First-principles data

- LaPdZn2Si in Imm2: GGA-PBEsol ΔEf -0.62 eV per atom
- PbAs2O6 in P-31m, using the PbV2O6 cell parameters: HSE theoretical lowest direct bandgap 3.758 eV, harmonic average of the effective mass of holes over crystal directions 0.593 mₑ
- C40 CrSi2 in P6222, -1% uniaxial strain along [11-20]: GGA-PBEsol elastic strain energy 1.524 meV/atom, tension-positive uniaxial stress -4.161 GPa
- Hf2NbSnS8 in P2/m, +2% uniaxial strain along [001]: LDA density of states N(E) averaged over approximately EF ± 0.4 eV 0.274 states/eV per atom
- SO2 in I41/amd: LDA energy relative to the Aea2 phase 864.2 meV/atom
- Cr3Sn in Pm-3n: SevenNet-0 (machine-learned potential) lowest Γ-point phonon frequency excluding acoustic modes (imaginary reported as negative) 93.88 1/cm
- In3TeSeS2 in P1: LDA density of states N(E) averaged over approximately EF ± 0.4 eV 0.236 states/eV per atom
- Ni3AgSn2Sb in Cm, at 8 GPa: WC density of states N(E) averaged over approximately EF ± 0.2 eV 0.442 states/eV per atom
- MgAgZn2Se4 in P1: GGA-PBEsol atomic volume 24.0 Å³ per atom
- TiSn2O6 in P312: HSE (remark: doubtful: it includes the strain energy of another functional's geometry) E_rel (reference: P-31m ordering, 67% unlike pairs) -55.29 meV/atom
- MgSn4Te5 in I4/m: HSE theoretical electronic band gap 0.33 eV
- CdSn2O2I2 in C2/m: rev-vdW-DF2 average electron effective mass 0.38 mₑ
- Fe3Sn in P63/mmc: AM05 density of states N(E) averaged over approximately EF ± 0.2 eV 0.681 states/eV per atom, spin polarisation in the vicinity of the Fermi level -10.86 %, highest spin magnetic moment among all atomic sites 2.210 μB; vs observed: ordered moment 2.27 μB (single crystal, for Fe, 2 K, SQUID saturation magnetisation per Fe)
- Pb2UP2O10 in C2/m: MACE-MPA-0 (machine-learned potential) (remark: doubtful: it relaxed to a cell whose proportions differ from the given one's by over 8%) ΔEf -2.44 eV per atom
- TiSiP in P4/nmm, under uniaxial strain of +1% in the [110] direction: GGA-PBEsol density of states N(E) averaged over approximately EF ± 0.2 eV 0.359 states/eV per atom, elastic strain energy 1.444 meV/atom, tension-positive uniaxial stress 3.300 GPa
- Ir3Ni3Cu in Cm: r²SCAN atomic volume 12.4 Å³ per atom
- YCoGe2 in Cmcm: r²SCAN elastic-constant Debye temperature TD 315.0 K
- Mn4SSe2Te in Pmm2, at 2 GPa: r²SCAN magnetization M 2.49 μ_B/atom
- CaRuC in P4/nmm, using the CaFeC cell parameters: r²SCAN average nearest-neighbor distance ⟨dNN⟩ 2.325 Å, mean bond length between the Ru site and its 4 nearest neighbours 2.103 Å
- CaTeSe2 in P4mm: LDA ΔEf -0.86 eV per atom
- C16H10ZnN4S4 in C2, +1% (010) biaxial strain: DD-r2SCANH theoretical electronic band gap 4.78 eV
- In2AlP2As in Cm, using the In2GaP2As cell parameters: r²SCAN average nearest-neighbor distance ⟨dNN⟩ 2.450 Å, mean bond length between the Al site and its 4 nearest neighbours 2.411 Å
- Zr3Ti3GaBi2 in P-62m, +2.4% (0001) biaxial strain, out-of-plane dimension fixed: LAK theoretical electronic band gap 0.00 eV
- Heusler MnCo2Si in Fm-3m: PBEsol+DMFT max. long-lived d moment (PM state) 3.275 μB, largest instantaneous d-electron local moment 3.479 μB
- LuGaB2O6 in R-3: LDA theoretical lowest direct bandgap 4.955 eV
- Cd2ZnTe3 in P3m1: GGA-PBEsol B0 44 GPa
- C9H9NO2 in P-1, +2.4% (001) biaxial strain, out-of-plane dimension fixed: rVV10 average electron effective mass 1.52 mₑ
- Sr3Mg2Ag2As4 in P-3m1: PET-OMat-S+D3(BJ) (machine-learned potential) shear modulus (VRH average) 33.86 GPa, modulus of elasticity (Hill average) 83.87 GPa, elastic stiffness coefficient c11 115.5 GPa, elastic stiffness coefficient c12 39.47 GPa, elastic stiffness coefficient c13 31.43 GPa, elastic stiffness coefficient c33 65.95 GPa
- ordered FeAl1.5Ga0.5 in C2: r²SCAN theoretical lowest direct bandgap 0.709 eV
- ordered Al0.5Ga0.5S in Cm: vdW-DF2 harmonic average of the effective mass of holes over crystal directions 0.619 mₑ
- NbTaGe in P4/nmm: HSE theoretical electronic band gap 0.00 eV
- KTaO3 in Pm-3m, +1% (110) biaxial strain: LDA average electron effective mass 0.38 mₑ; vs observed: unstrained KTaO3 (perovskite, Pm-3m): electron mass 0.8 m_e (density-of-states, Seebeck coefficient)